According to r2SCAN+rVV10, trigonal Li2Rh3Sn(11-22) (P-3m1) has a surface energy γ of 1.86 J m-2.

According to r2SCAN, tetragonal Ir2Ga2Ge (P-4c2) has a formation enthalpy of -0.43 eV/atom.

At the r2SCAN level, the (010) surface of BeInSiN3 (Cc) shows a surface energy γ of 1.81 J m-2.

According to r2SCAN, the neutral Vac_N defect in tetragonal CdGa39N40 (I-4) (N-rich) has a formation enthalpy of 0.32 eV.

According to r2SCAN+rVV10, K3Na3Bi7Te14 (R-3) has an average volume per atom of 35.1 Å³ per atom.

At the r2SCAN level, triclinic Bi2Mg16Cd7Te23(-111) (P1) shows a surface energy γ of 0.44 J m-2.

According to r2SCAN, 4H-AlN(11-20) has a surface energy γ of 2.51 J m-2.

When CuFeS2 (chalcopyrite, tetragonal, I-42d) is measured, the bulk modulus is 77 GPa (300 K, high-pressure powder neutron diffraction). According to r2SCAN, orthorhombic CuFeS2 (Pmc2_1) has a bulk elastic modulus of 83 GPa.

According to r2SCAN+rVV10, cubic Ba2TiGeO6 (Pm-3m) has a density ρ of 6.66 g/cm³, an E_compound − E_competing phases of 52 meV/atom and a cohesion energy of 6.02 eV/atom.

In experiments on Ag2CdSiS4 (Pmn21), the band gap is 2.56 eV (powder, diffuse reflectance). At the HSE06 level, tetragonal Ag2CdSiS4 (I-42m) shows a computed energy band gap of 2.10 eV.

At the r2SCAN level, hexagonal Co2SnSb (P-6m2) shows a net magnetization of 0.00 μ_B/atom.

According to r2SCAN, orthorhombic AgMg2GaSe4 (Pmn2_1) has a density ρ of 4.38 g/cm³, an E_compound − E_competing phases of 7 meV/atom and a cohesion energy of 3.41 eV/atom.

According to r2SCAN, orthorhombic NaLi8Co12Al15 (Cmmm) has a density ρ of 4.02 g/cm³, an E_compound − E_competing phases of 40 meV/atom, a cohesion energy of 3.81 eV/atom and a DOS at E_F of 0.33 per eV per atom.

At the r2SCAN+rVV10 level, rhombohedral MgWN2 (R-3m) shows a formation enthalpy of -0.84 eV/atom.

At the r2SCAN+rVV10 level, the (010) surface of MgCdIn2I6 (P21/m) shows a surface energy γ of 0.26 J m-2.

At the r2SCAN level, rhombohedral WPt3(0001) (R-3m) shows a workfunction of 5.74 eV.

According to r2SCAN, tetragonal Li4Ho5Ni4Ge6 (P4/mbm) (face: (0 0 1)) has an average surface energy γ_avg of the Wulff particle of 1.14 J m-2, a flatness of the crystal's equilibrium form of 1.09, a Wulff shape elongation of 1, a degree of sphericity of the equilibrium crystal habit of 0.96, a formation energy at a particle size of 5 nm of -0.445 eV/atom and a {001} Wulff area fraction of 0.0 %.

At the r2SCAN level, LiAlSn2F12 (P-31c) shows a formation enthalpy of -3.04 eV/atom.

At the r2SCAN level, the neutral Vac_Co defect in tetragonal CoPt2Zn (P4/mmm) shows a vacancy-induced change in total magnetic moment of -2.43 μ_B.

According to r2SCAN, pyrochlore Y2Os2O7 (remark: the magnetic order is undecided) has a net magnetization of 0.00 μ_B/atom.

According to r2SCAN+rVV10, orthorhombic GeSi5 (Pbam) has a net magnetization of 0.00 μ_B/atom.

According to r2SCAN, the (10-10) surface of Li6BaCa3P2N8 (P-3m1) (remark: perhaps lowered by a distortion) has a surface energy γ of 0.91 J m-2.

According to r2SCAN, PdGeS (Pca21) has an average volume per atom of 17.3 Å³ per atom.

At the r2SCAN level, hexagonal Ti2C(0001) (P6_3mc) shows a surface energy γ of 1.92 J m-2.

At the r2SCAN+rVV10 level, monoclinic Ag2PbAl2Sn3S8 (P2_1) shows an average volume per atom of 23.6 Å³ per atom.

At the r2SCAN level, MgCo2S4 (Fd-3m) shows a computed energy band gap of 1.15 eV.

According to r2SCAN, orthorhombic Zr3AlO(010) (Cmcm) has a workfunction of 3.43 eV.

According to r2SCAN, for its lowest face, LiV3O4 (Pm-3m) has a surface energy γ of 1.26 J m-2 and an electron work function of 2.17 eV.

At the optB86b-vdW level, rhombohedral TeF6 (R-3) shows a formation enthalpy of -2.08 eV/atom.

According to PBEsol, Mo2Si (P4/nmm) has a formation enthalpy of -0.30 eV/atom.

According to r2SCAN, tetragonal YbSiN2 (I-42d) has a density ρ of 7.92 g/cm³, an E_compound − E_competing phases of 77 meV/atom and a cohesion energy of 5.46 eV/atom.

At the PBEsol level, Hf3GeB4 (P-6m2) shows a modulus of rigidity (G) of 162 GPa and a Young's modulus of 385 GPa.